DFT results

| Formula | Space group | Case | Theory | Remark | Result | observed |
|---|---|---|---|---|---|---|
| W2SSe3 | P3m1 | N substituting for Se (site 2 of 3), 1 in 12 | rev-vdW-DF2 | - | lattice constant a 3.247 Å; lattice constant c 12.88 Å; mean distance from the doped site to its 3 nearest neighbours 2.017 Å; change in volume per atom -1.607 % | - |
| yttrium tetraboride | #127 | Se incorporated on the B sublattice (Se_B) (site 2 of 3), 1 in 32 | r2SCAN | - | density of states within about 0.4 eV of the Fermi level 0.129 states/eV per atom | - |
| Sr2OsH6 | Fm-3m | - | PW91 | - | volume 12.4 Å³ per atom | - |
| W2Se3Te | #12 | - | GLLB-SC | - | calculated band gap 1.16 eV | - |
| tin monocarbide (11-20) surface | #156 | 7.1 Å film | PBEsol | - | surface energy 0.95 J/m² | - |
| Co2NiSi6 | P-3m1 | neutral Si vacancy (next to 4 Co), 36-atom cell, from the pure elements | PET-OMat-S (machine-learned potential) | - | formation energy 2.15 eV | - |
| Ga2AlP2As | P3m1 | (11-20) surface, 5.9 Å film | HSE06@PBE | - | electron affinity 4.82 eV | - |
| SnReS4 | P-6m2 | - | PBE+D3(BJ) | - | lattice constant a 3.415 Å; lattice constant c 11.66 Å | - |
| HgZnF4 | #65 | - | LDA | - | calculated smallest direct gap 1.084 eV | - |
| InGa4AlP6 | #156 | neutral antisite Al on the P sublattice (Al_P) (site 2 of 6), 36-atom cell, from the pure elements | LDA | doubtful: it includes the strain energy of another functional's geometry | formation energy 2.48 eV | - |
| BiPd | P63/mmc | (11-20) surface, 6.5 Å film | WC | - | density of states within about 0.2 eV of the Fermi level 0.829 states/eV per atom | - |
| fcc aluminium (111) surface | - | 9.2 Å film | rSCAN | - | surface energy 0.90 J/m² | Al (fcc, Fm-3m): mean surface energy = 1.1 J/m² |
| ZrO2 | Pca21 | neutral O vacancy (3-fold site), 24-atom cell, O-rich | PBE | doubtful: it includes the strain energy of another functional's geometry | formation energy 5.99 eV | - |
| Cd4Mg2Zn2Se3Te5 | #6 | - | PET-OMat-S (machine-learned potential) | - | bulk modulus 39 GPa | - |
| PbSnSSe | R3m | (11-20) surface, 6.3 Å film | vdW-DF-cx | - | electron affinity 4.03 eV | - |
| CaLaCd2 | - | (110) film, about 11 Å thick | rVV10 | - | density of states within about 0.2 eV of the Fermi level 0.811 states/eV per atom | - |
| RuNiSi4 (11-20) surface | #166 | 5.8 Å film | PBE | - | calculated band gap 0.00 eV | - |
| FeB-type HfSi | Pnma | (001) surface, 7.8 Å film | PBEsol | - | density of states within about 0.2 eV of the Fermi level 0.758 states/eV per atom | - |
| HfZrS2Se2 | #164 | Cl incorporated on the Se sublattice (Cl_Se), 1 in 8 | rVV10 | doubtful: it includes the strain energy of another functional's geometry | substitution energy -0.69 eV | - |
| Ti8C5 | R-3m | B substituting for C (site 3 of 3), 1 in 10 | r2SCAN | - | density of states within about 0.4 eV of the Fermi level 0.514 states/eV per atom | - |
| Hf2ZrTiO8 | #25 | neutral antisite Zr on the Hf sublattice (Zr_Hf) (site 1 of 2), 24-atom cell, from the pure elements | PBEsol | doubtful: it includes the strain energy of another functional's geometry | formation energy 0.30 eV | - |
| TiRu2GeO8 | #71 | - | r2SCAN | doubtful: it includes the strain energy of another functional's geometry | formation energy -1.83 eV per atom | - |
| Na2Te | Fm-3m | (111) surface, 4.1 Å film | LDA | - | electron affinity 2.14 eV | - |
| lanthanum(III) phosphate | #141 | - | PBE | - | calculated band gap 5.11 eV | LaPO4 (P21/c): optical gap = 8.0 eV (host exciton creation energy near 10 K) |